At the r2SCAN meta-GGA level, CdHgSi2P4 [I-4] shows a hole conductivity effective mass (directional harmonic mean) of 0.280 m_0. At the HSE06 hybrid DFT level, Co$_{3}$Ni$_{5}$ [I$\bar{4}$m2] shows a calculated VBM–CBM gap of 0.0 eV. According to mTASK, brannerite-type ZnV$_{2}$O$_{6}$ (-1% axial strain in the [001] direction) has a calculated E$_{g}$^dir of 2.890 eV. In experiments on unstrained ZnV2O6 (C2/m), the smallest direct gap is 2.6 eV (powder, diffuse reflectance). At the r2SCAN meta-GGA level, Ni3AgCuGa3 [Pmm2] shows a V/N of 13 Å3/atom.